[r²SCAN+rVV10, from the Fermi surface] Sc3SbTe2 (Immm): mean free-carrier plasma frequency ωpl = 4.19 eV
[r2SCAN meta-GGA] PtTl (P6/mmm): bulk modulus = 113 GPa
[r2SCAN meta-GGA] alpha-Ti (P63/mmc, #194): formation energy per atom = 0.02 eV per atom
[HSE06 hybrid DFT] Ti4O5N2 (P-1): calculated direct band gap = 2.83 eV
[r2SCAN meta-GGA] Mg3WN4 (Pmn21): dh = 3.5 pC/N, minimum principal strain per unit electric field along the polar axis = -5.7 pC/N, maximum shear piezoelectric coefficient = 15.9 pC/N, maximum thickness-shear mode (TSM) coupling k² = 13.0 %, clamped-film sensing figure of merit = 12.7 GV/m
[r²SCAN+rVV10] Al5Nb3O12 (P63/mmc, #194): formation energy per atom = -3.07 eV per atom
[r2SCAN meta-GGA] O6RhSr2V (I4/m, #87): density = 6.08 g cm⁻³, ΔE vs. competing phases = 85 meV per atom, cohesive energy Ec = 5.57 eV per atom
[r²SCAN+rVV10] MoSSe (P-3m1, #164): density = 5.93 g cm⁻³, ΔE vs. competing phases = 13 meV per atom, cohesive energy Ec = 4.79 eV per atom
[r²SCAN+rVV10] F22Hf4K8O2 (P-1, #2): volume = 14.1 Å^3/atom
[r2SCAN meta-GGA] Ca3Se2Te3Y2 (R3m, #160): bulk modulus = 53 GPa
[r²SCAN, harmonic] WP (P-6m2): lowest Γ-point optical phonon frequency (r2SCAN, negative if imaginary) = 397 cm^-1, frequency of the top phonon branch at Γ at the r2SCAN level, ignoring LO-TO splitting = 405 cm^-1, ω_min at cell-doubling q-points (r2SCAN, negative if imaginary) = 99 cm^-1, most negative vibrational frequency with the r2SCAN meta-GGA (0 if all frequencies are real) = 0 cm^-1, highest phonon frequency calculated with r2SCAN = 460 cm^-1, average phonon frequency (r2SCAN) = 269 cm^-1
[r2SCAN meta-GGA] HoRhGe2 (Immm): elastic shear modulus = 53 GPa, elastic modulus (E) = 139 GPa
[r²SCAN+rVV10] BiS3Sc (P21/m, #11): density = 4.77 g cm⁻³, cohesive energy Ec = 4.48 eV per atom
[Boltzmann equation in r²SCAN+rVV10] AgGaHg2Te4 (I-42m, #121), temperature: 300: mean phonon thermal conductivity κph at 300 K calculated using r2SCAN with van der Waals corrections = 0.52 W m-1 K-1, smallest principal value of the lattice thermal conductivity tensor at 300 K from the Boltzmann transport equation with r²SCAN = 0.41 W m-1 K-1, anisotropy factor κ_lat(max)/κ_lat(min) at T = 300 K from the BTE with the r2SCAN meta-GGA = 1.41, average phonon linewidth-to-frequency ratio at 300 K from the Boltzmann transport equation with r2SCAN = 7.00 %, coherence fraction κC/(κP + κC) at 300 K from r2SCAN BTE calculations = 17.79 %
[r2SCAN meta-GGA] O2Si (C2/m, #12): bulk modulus = 38 GPa; vs experimental value: O2Si (rutile type, P42/mnm): bulk modulus 313 GPa (single crystal, single-crystal XRD compression)
[r²SCAN0] cubic perovskite O3SiSr (remark: without LO-TO splitting): highest phonon wavenumber at q = 0 (without LO–TO splitting) = 665 cm^-1
[r2SCAN meta-GGA] AgCu7 (Pmmm, #47): volume = 12.2 Å^3/atom
[HSE06 hybrid DFT] KLuMg4S6 (R-3m): calculated bandgap energy = 3.82 eV
[r2SCAN meta-GGA] TlRhSe2 (R-3m), (0001) surface: surface energy = 0.23 J m-2
[Boltzmann equation in PET-MAD, on a structure that the potential relaxed and DFT didn't] MgO8P2Ti (C2/m, #12), temperature: 300, grain: 20: orientationally averaged lattice thermal conductivity κ_lat with grain-boundary scattering (d = 20 nm, T = 300 K, ML potential, BTE) = 2.53 W m-1 K-1
[r2SCAN meta-GGA] Ca2Ni15Sb2 (R-3m): formation energy per atom = -0.01 eV per atom
[r²SCAN, with independent particles] ordered Ta0.75Nb0.25N (P-6m2, #187): k (film, λ = 365 nm) = 2.05, film RI at 365 nm = 3.86
[HSE06 hybrid DFT] In4AsP3 (P-43m): calculated direct band gap = 1.15 eV
[r2SCAN meta-GGA] Gd8Mo5O48W7 (P1, #1): elastic shear modulus = 15 GPa, elastic modulus (E) = 38 GPa